Computed values

We ran r²SCAN on DyGa2Sn14 (F-43m) and found that its average volume per atom is 33 Å3/atom. When zinc blende ZnPo is calculated with r2SCAN+rVV10, the rigidity modulus is 20 GPa and the E is 52 GPa. We ran r²SCAN on Rh<sub>2</sub>LiAs (Fm-3m) (spin-orbit: if heavy) and found that its minimum over directions of the phonon-limited resistivity ρ at room temperature (r2SCAN, with SOC correction if any) is 16.88 micro-ohm cm, its r2SCAN electrical resistivity anisotropy ratio (max/min, including any SOC correction) is 1.00, its r2SCAN Ziman electron-phonon resistivity at 77 K, SOC-corrected where applicable is 2.74 micro-ohm cm, its phonon-limited TCR at room temperature (r2SCAN, including any SOC correction) is 0.361 % per K, its τ<sub>Drude</sub> (300 K, r2SCAN, SOC-corrected where applicable) is 18.1 fs and its unscreened plasma frequency (r2SCAN, spin-orbit corrected where applicable) is 4.00 eV. Measurements on Zn2SiO4 (R-3) find a volume of 12.52 Å³/atom (diffraction). We ran r²SCAN on Zn<sub>2</sub>SiO<sub>4</sub> (Pnma) and found that its average volume per atom is 11 Å3/atom. We ran HSE06 on Cr<sub>3</sub>Mg<sub>10</sub>S<sub>13</sub> (R3) and found that its calculated E<sub>gap</sub> is 1.6 eV. We ran r²SCAN on the (111) surface plane of Ga<sub>3</sub>Zn<sub>4</sub>B<sub>3</sub>O<sub>13</sub> (P-43n) (remark: may be polar) and found that its surface energy σ is 1.4 J/m^2. We ran Boltzmann equation in PET-MAD, on a structure that the potential relaxed and DFT didn't on Pd<sub>2</sub>Cu<sub>2</sub>O<sub>3</sub> (I4<sub>1</sub>/amd) (temperature: 300) and found that its average κ<sub>L</sub> at room temperature (MLIP, BTE) is 13.41 W/m-K, its lattice contribution to the thermal conductivity at room temperature, maximum over all directions (Boltzmann transport, machine-learnt potential) is 14.69 W/m-K, its lattice contribution to the thermal conductivity at room temperature, minimized over direction (Boltzmann equation, ML interatomic potential) is 10.86 W/m-K, its MLIP-based Boltzmann-transport lattice thermal conductivity anisotropy (highest/lowest direction) at room temperature is 1.35, its isotropic average of κ<sub>l</sub> at room temperature in the absence of isotopic disorder (MLFF-based Boltzmann transport calculation) is 14.03 W/m-K and its mode-averaged relative phonon linewidth ⟨Γ/ω⟩ (MLFF + BTE, 300 K) is 0.75 %. We ran HSE06+D3 on PbSbS<sub>2</sub>F (C2/m) and found that its average volume per atom is 22 Å3/atom.